Calculated properties

HSE06+BSE run on Ge₂N₂O (Cmc2₁, orthorhombic) finished: refractive index at λ = 589 nm from the Bethe–Salpeter equation = 2.061 [expt.: Ge2N2O (phase not stated): refractive index = 1.8 (film, GeO2 layer nitrided by long ammonia anneal)]
HSE06+BSE run on zinc molybdate (P2/c, monoclinic) finished: refractive index at λ = 589 nm from the Bethe–Salpeter equation = 2.482
G0W0+BSE run on chalcopyrite magnesium silicon nitride (I4̄2d, tetragonal), pressure: 20 GPa finished: refractive index at λ = 589 nm from the Bethe–Salpeter equation = 2.076
HSE06+BSE run on GaAlN2 (I-42d), +2.4% biaxial strain in the (100) plane finished: refractive index at λ = 589 nm from the Bethe–Salpeter equation = 2.275
G0W0+BSE run on SrCaO2 (I41/amd) finished: refractive index at λ = 589 nm from the Bethe–Salpeter equation = 1.970
HSE06+BSE run on Sr₃STe₂ (P3̄m1, trigonal) finished: refractive index at λ = 589 nm from the Bethe–Salpeter equation = 2.676
HSE06+BSE run on wurtzite magnesium telluride, sheared by +3% between the [112̄0] and [11̄00] axes finished: refractive index at λ = 589 nm from the Bethe–Salpeter equation = 2.744
G0W0+BSE run on GeTiO4 (Cc), +2% biaxial strain in the (100) plane finished: refractive index at λ = 589 nm from the Bethe–Salpeter equation = 1.706
HSE06+BSE run on Ra₃SrS₄ (Cmmm, orthorhombic) finished: refractive index at λ = 589 nm from the Bethe–Salpeter equation = 2.371
HSE06+BSE run on BiGaO₃ (Cm, monoclinic), (001)-plane biaxial strain: +2% finished: refractive index at λ = 589 nm from the Bethe–Salpeter equation = 2.368
HSE06+BSE run on SrBi₂O₄ (C2/m, monoclinic) finished: refractive index at λ = 589 nm from the Bethe–Salpeter equation = 2.353
HSE06+BSE run on Hf₂PbSiO₈ (Cmm2, orthorhombic) finished: refractive index at λ = 589 nm from the Bethe–Salpeter equation = 2.217
G0W0+BSE run on two-layer pseudowollastonite (CaSiO3) (C2/c) finished: refractive index at λ = 589 nm from the Bethe–Salpeter equation = 1.688 [expt.: refractive index = 1.615 (α, pseudowollastonite)]
HSE06+BSE run on BaSrCl4 (P4/mmm), 1 + 1 superlattice finished: refractive index at λ = 589 nm from the Bethe–Salpeter equation = 1.890
HSE06+BSE run on ordered Mg₀.₇₅Zn₀.₂₅O (Pmmm, orthorhombic) finished: refractive index at λ = 589 nm from the Bethe–Salpeter equation = 1.915
HSE06+BSE run on Ba₂BiNbO₆ (R3̄, rhombohedral), (0001)-plane biaxial strain: -2% finished: refractive index at λ = 589 nm from the Bethe–Salpeter equation = 2.549
HSE06+BSE run on GeSiO4 (Cmmm), at 8 GPa finished: refractive index at λ = 589 nm from the Bethe–Salpeter equation = 1.910
HSE06+BSE run on CN (Pnnm, orthorhombic) finished: refractive index at λ = 589 nm from the Bethe–Salpeter equation = 2.298 [expt.: CN (Pbca): refractive index = 1.462 (film, at 670 nm, 100 K, two-laser interferometry)]
HSE06+BSE run on Cs₂MgSiS₄ (I4̄2m, tetragonal) finished: refractive index at λ = 589 nm from the Bethe–Salpeter equation = 2.201
HSE06+BSE run on Na₃F₂Cl (P3̄m1, trigonal) finished: refractive index at λ = 589 nm from the Bethe–Salpeter equation = 1.592
HSE06+BSE run on ordered Mg₀.₈Cd₀.₂O (I4/m, tetragonal), constrained to the Mg₄ZnO₅ lattice finished: refractive index at λ = 589 nm from the Bethe–Salpeter equation = 1.865
HSE06+BSE run on ordered Na₀.₅Li₁.₅S (P4̄m2, tetragonal) finished: refractive index at λ = 589 nm from the Bethe–Salpeter equation = 2.224
HSE06+BSE run on CsNaSe (P4/nmm, tetragonal) finished: refractive index at λ = 589 nm from the Bethe–Salpeter equation = 2.388
HSE06+BSE run on GeClBr (C2/m, monoclinic) finished: refractive index at λ = 589 nm from the Bethe–Salpeter equation = 2.461